First-principles data

lithium manganese palladium fluoride (LiMnPdF6) (P42nm) by DFT (r2SCAN) => total magnetic moment per atom 0.00 Bohr magnetons per atom
barium lead fluoride (BaPb2F6) (P-3m1) by PBE0 => calculated Eg^dir 6.88 eV, crystallographic density Dx 6.71 g/cm³, formation energy ΔEcp relative to the most competing phases 4 meV per atom
indium gallium aluminum antimonide (InGaAl2Sb4) (I-4) by DFT (r2SCAN) => formation enthalpy -0.25 eV atom⁻¹
silver(I) selenide (Cmcm) by DFT (r2SCAN) => mean atomic volume 22.9 Å³/atom [experiment: Ag2Se (P212121): volume 19.86 Å³/atom (290 K, diffraction)]
strontium bismuth cobalt oxide (SrBiCo2O6) (P1) by DFT (r2SCAN) => mean atomic volume 11.3 Å³/atom
Ce2Co3Ni intermetallic (R-3m) by DFT (PBE) => total magnetic moment per atom 0.00 Bohr magnetons per atom
BiCdS2Cl (Pnma) by DD-RSH-CAM with spin-orbit coupling => calculated smallest vertical gap relative to the band gap Eg, both from DD-RSH-CAM 0.00 eV
copper molybdenum oxide (Cu3MoO6) (P1), compare: mixture by DFT (PBE) => DFT-PBE atomic volume 11.50 Å³/atom, formation energy ΔEf at the Perdew–Burke–Ernzerhof level -1.007 eV atom⁻¹, maximum atomic magnetic moment (PBE) 0.39 Bohr magnetons